Calculated properties

With phonons at Γ and the response to a field (r²SCAN+rVV10), we obtain for In5As3Se3 (space group Pmm2) a low-frequency dielectric constant used as input to AMSET of 13.2 and a polar phonon effective energy ħω_eff of 17 meV.
With DFT (r2SCAN), we obtain for the (100) surface of Bi8Zr3Ti5O28 (space group P1) a γ_surf of 0.85 J/m².
With hybrid DFT (HSE06), we obtain for MoO3 (space group P21) a calculated band gap Eg of 2.82 eV. Experiment gives MoO3 (α) a band gap of 3.0 eV (approximate, reported values vary from 2.7 to 3.2 eV).
With r²SCAN+U, at 300 K with vibrations, we obtain for BaMn2O3 (space group Immm) a vibrationally corrected r²SCAN+U equilibrium volume at 300 K of 14.40 Å³/atom. In the lab, it shows a volume of 14.23 Å³/atom (diffraction).
Calculations on CsInSb2As2 (space group C2) (temperature: 600, bands: hse06, carriers: electrons, doping: 19) with strained cells' levels (r²SCAN, without spin-orbit coupling) yield a CBM deformation potential E_def of 1.8 eV.
Calculations on NH4K3Na3Tl3Be4InAlF22 (space group P1) with hybrid DFT (HSE06) yield a calculated band gap Eg of 5.53 eV.
Calculations on PbBiMnO4 (space group P21/c) with r²SCAN+U yield a formation enthalpy of -1.58 eV atom⁻¹.
Calculations on arsenic tritelluride (As2Te3) (space group P2_1/c) with r²SCAN+rVV10 yield a calculated band gap Eg of 0.75 eV. In experiments on it, the band gap is 1.0 eV.
Calculations on the (0001) surface of KGa3Al2SnP6 (space group P3m1) with DFT (r2SCAN) (remark: may be polar) yield a γ_surf of 0.62 J/m².
With DFT (r2SCAN), we obtain for DyNiCuSi2 (space group P4/nmm) a r2SCAN electron-phonon resistivity at 300 K in the lowest-resistivity direction of 10.59 uOhm cm.
With Boltzmann equation in PET-MAD, on a structure that the potential relaxed and DFT didn't, we obtain for BaSc2Te4 (space group Pnma) (temperature: 300) an average lattice thermal conductivity at 300 K from the Boltzmann transport equation with a machine-learned potential of 2.10 W m⁻¹ K⁻¹, a largest principal value of the lattice thermal conductivity tensor at 300 K (machine learning interatomic potential, phonon BTE) of 3.11 W m⁻¹ K⁻¹, a Boltzmann-transport lattice thermal conductivity κl along the poorest-conducting direction at 300 K from a machine-learned force field of 1.53 W m⁻¹ K⁻¹, an anisotropy factor κ_lat(max)/κ_lat(min) at T = 300 K from the BTE with MLIP force constants of 2.04, an isotropic average of κl at 300 K in the absence of isotopic disorder (MLFF-based Boltzmann transport calculation) of 2.12 W m⁻¹ K⁻¹ and a MLIP-BTE average phonon linewidth normalized by frequency at 300 K of 1.39 %.
Calculations on BiAl4Sn3P4S20Br (space group P1) with r²SCAN+rVV10 yield an atomic volume of 25.9 Å³/atom.
Calculations on beta-GaSe (space group P63/mmc) with r²SCAN with independent particles and HSE06's gap yield a spread in the absorption edge across light polarizations of 1.30 eV, a high-frequency dielectric constant ε∞ in the independent-particle approximation of 7.46, a maximum theoretical power conversion efficiency (PCE) of a solar absorber layer 500 nm thick of 20.4 % and an absorption coefficient at 589 nm of 1.24 per μm. In the lab, GaSe (P63/mmc) shows an electronic permittivity of 7.44 (hexagonal, in the basal plane).
Calculations on LaCuW2O8 (space group P-1) with DFT (r2SCAN) yield a magnetic moment of 0.00 Bohr magnetons per atom.
With DFT (r2SCAN), we obtain for Ti15MoN17Br15 (space group P4mm) a bulk modulus B0 of 28 GPa.
Calculations on TlLa2NbW2O12 (space group C2/c) with DFT (r2SCAN) yield a crystallographic density Dx of 6.95 g cm⁻³, an energy relative to competing phases of 39 meV per atom and an atomisation energy per atom of 6.52 eV atom⁻¹.
With r²SCAN, with independent particles, we obtain for Ti2TaB4 (space group Imm2) an imaginary part of the film's refractive index at 193 nm of 1.97, a thin-film refractive index (n) at λ = 193 nm of 2.10 and an absorber thickness for OD = 3 at λ = 193 nm of 53 nm.
With DFT (r2SCAN), we obtain for BeO (space group F-43m) a r2SCAN electronic dielectric constant of 2.96. As measured, BeO (P63mc) has an electronic permittivity of 2.9 (square of refractive index).
Calculations on RhTe3 (space group Im-3) with DFT (r2SCAN) yield a crystallographic density Dx of 7.26 g cm⁻³, an energy relative to competing phases of 181 meV per atom, an atomisation energy per atom of 3.24 eV atom⁻¹ and a density of states at the Fermi level of 0.53 per eV per atom.
Calculations on Nd2PdSi3 (space group P6/mmm) with DFT (r2SCAN) yield an average screening-induced shift of the palladium 3d5/2 level of 0.68 eV.
With DFT (r2SCAN), we obtain for WB (space group Pnma) a crystallographic density Dx of 15.57 g cm⁻³, an energy relative to competing phases of 34 meV per atom, an atomisation energy per atom of 7.42 eV atom⁻¹ and a density of states at the Fermi level of 0.41 per eV per atom. Experiment gives WB (tetragonal, I41/amd) a cohesive energy of 7.73 eV per atom (atomization energy from thermochemical data at 298 K). Experiment gives WB (δ, tetragonal, I41/amd) a density of 16 g/cm³.
Calculations on IrAlSi6 (space group R-3) (wavelength: 193) with hybrid DFT (HSE06) yield a HSE06 refractive index at 193 nm of 1.47 and a birefringence at 193 nm from the HSE06 band structure of 0.093.
With r²SCAN+rVV10, we obtain for BeGaAsTe (space group Pmn2_1) a calculated band gap Eg of 1.80 eV.
Calculations on MgSi2C2 (space group P6_3/mmc) with hybrid DFT (HSE06) yield a calculated minimum direct band gap of 3.47 eV, a crystallographic density Dx of 3.10 g cm⁻³ and an energy relative to competing phases of 97 meV per atom.
With r²SCAN+rVV10, we obtain for BaSr3Zn4Sn19 (space group R3c) a modulus of elasticity in shear of 19 GPa and an elastic modulus of 48 GPa.
Calculations on Ba8Fe7GaSi4O28 (space group P1) with r²SCAN+U yield a formation enthalpy of -2.67 eV atom⁻¹.
Calculations on CaMg5Ta2O2N6 (space group Imm2) with TASK yield a calculated band gap Eg of 2.44 eV.
With DFT (r2SCAN), we obtain for the CaPtSi (110) surface (space group P2_13) a γ_surf of 1.21 J/m².
Calculations on Os2TaAl (space group Fm-3m) with DFT (r2SCAN) yield a formation enthalpy of -0.65 eV atom⁻¹.
With Boltzmann equation in r²SCAN, we obtain for ZnMoO4 (space group P-1) (temperature: 300) a directionally averaged lattice thermal conductivity κL at 300 K from the r2SCAN phonon BTE of 1.28 W m⁻¹ K⁻¹, a lowest principal lattice thermal conductivity at 300 K from the phonon Boltzmann equation with r2SCAN force constants of 1.18 W m⁻¹ K⁻¹, a max/min LTC anisotropy at 300 K (DFT-r2SCAN + BTE) of 1.16, an average frequency-normalised phonon broadening at 300 K at the r2SCAN level of 5.6 % and a r2SCAN coherence fraction κC/(κP + κC) at 300 K of 41 %.
With r²SCAN, from the Fermi surface, we obtain for Au3Hg (space group Pm-3m) a mean free-carrier plasma frequency ωpl of 8.30 eV.
Calculations on the CoPtSi (112) surface (space group Pnma) with DFT (r2SCAN) yield a γ_surf of 1.62 J/m².